Crystal	Space group	Case	Method	Remark	Result	expt.
SrTl2P2	P63/mmc	-	r²SCAN	-	D<sub>calc</sub> 6.644 g/cc; average nearest-neighbor distance ⟨d<sub>NN</sub>⟩ 2.786 Å; cell length a 4.229 Å; unit-cell edge length c 18.02 Å; Tl-site bond length averaged over the 4 nearest neighbours 2.745 Å	-
CrFe<sub>2</sub>Si<sub>3</sub>	Cmmm	-	PET-OMat-S (machine-learned potential)	-	lowest ω<sub>opt</sub>(Γ) (< 0 if imaginary) 116.6 cm^-1	-
V2Sn	Cmcm	-	r²SCAN	doubtful: the cells may differ in a second way, such as a distortion that only some of them made, so their differences needn't come from the stated change	real refractive index (589 nm) 3.854; real refractive index (193 nm) 1.844; optical constant k at λ = 193 nm 2.428	-
LaSm3N4	Pm-3m	-1.2% uniaxial strain along [110]	PET-OMat-S (machine-learned potential)	-	energy relative to the unstrained structure 1.680 meV/atom; tension-positive uniaxial stress -2.677 GPa	-
K<sub>2</sub>TeBr<sub>4</sub>I<sub>2</sub>	C2/m	-2% biaxial strain in the (010) plane	HSE06	-	longest center-to-vertex distance in the Te coordination polyhedron 2.925 Å; out-of-plane strain normal to (010) 1.628 %	-
D0a MoNi<sub>3</sub>	-	+1.6% biaxial strain in the (001) plane	MACE-MPA-0 (machine-learned potential)	-	energy relative to the unstrained structure 7.403 meV/atom; mean in-plane stress σ<sub>∥</sub> (positive = tensile) 6.056 GPa	-
VNbWRu3	P4mm	on the lattice of TaNbWRu3	r²SCAN	-	D(E) averaged from about 0.2 eV below to about 0.2 eV above E<sub>F</sub> 0.819 states/eV per atom	-
InAlO<sub>3</sub>	Pm-3m	-	GGA-PBEsol	-	bulk elastic modulus 195 GPa	-
LuZrBi	P4/nmm	-	PET-OMat-S (machine-learned potential)	-	second-order elastic constant C<sub>44</sub> 19.45 GPa; Poisson's ratio (Voigt–Reuss–Hill average) 0.339	-
SiS<sub>2</sub>	P4<sub>2</sub>/nmc	-	LDA	-	calculated band-gap energy 1.30 eV	-
SnS<sub>2</sub>	-	2D form	r²SCAN	-	calculated band-gap energy 1.97 eV	-
Au<sub>2</sub>InBi	P4/mmm	-	LAK	-	mean atomic volume 27.4 Å³/atom	-
ordered GeS0.25Se0.25Te0.5	#12	-	r²SCAN	-	D<sub>calc</sub> 5.771 g/cc; average nearest-neighbor distance ⟨d<sub>NN</sub>⟩ 2.813 Å; cell length a 13.41 Å; cell length b 4.067 Å; unit-cell edge length c 7.040 Å; β (conventional cell) 100.1 °	-
zincblende CdSe	-	+0.8% biaxial strain in the (110) plane	AM05	-	mean atomic volume 28.8 Å³/atom	unstrained CdSe (P63mc): volume = 28.05 Å³/atom (diffraction)
HfV<sub>3</sub>O<sub>8</sub>	C2/m	-	GGA-PBEsol	-	mean atomic volume 10.3 Å³/atom	-
Nb<sub>2</sub>WMoSe<sub>8</sub>	Pmm2	-	rev-vdW-DF2	-	mean atomic volume 21.2 Å³/atom	-
FeCo<sub>2</sub>B	Pnma	+1.2% biaxial strain in the (010) plane	r²SCAN	-	mean atomic volume 9.6 Å³/atom	-
C2As4O4Se3	C2/c	-	r2SCANh	-	calculated band-gap energy 1.43 eV	-
Mn<sub>3</sub>Co<sub>2</sub>PtNi<sub>2</sub>	Fmm2	-2.4% biaxial strain in the (001) plane	HSEsol	-	calculated band-gap energy 0.00 eV	-
MgRuIn	Amm2	-2.4% biaxial strain in the (001) plane	r²SCAN	-	longest center-to-vertex distance in the In coordination polyhedron 3.566 Å; out-of-plane strain normal to (001) 1.830 %	-
Mn<sub>3</sub>Ge	P6<sub>3</sub>/mmc	at 4 GPa	r²SCAN	doubtful: the run may have ended in a false, metastable or unconverged electronic or spin state	D(E) averaged from about 0.2 eV below to about 0.2 eV above E<sub>F</sub> 0.796 states/eV per atom; spin polarization around the Fermi energy -17.79 %; maximum site-projected spin moment 1.912 Bohr magnetons	Mn3Ge (P63/mmc): ordered moment = 2.5 μB (for Mn, roughly, at 100 K, by neutron diffraction, on a powder)
NaNbWO<sub>6</sub>	P-42<sub>1</sub>m	-	GW (G₀W₀@HSE06)	-	calculated band-gap energy 4.34 eV	-
AgNi<sub>7</sub>	R-3m	-	SevenNet-l3i5 (machine-learned potential)	-	mean atomic volume 11.8 Å³/atom	-
TiSnTaS<sub>6</sub>	P3m1	-	optB88-vdW	-	D(E) averaged from about 0.2 eV below to about 0.2 eV above E<sub>F</sub> 0.293 states/eV per atom	-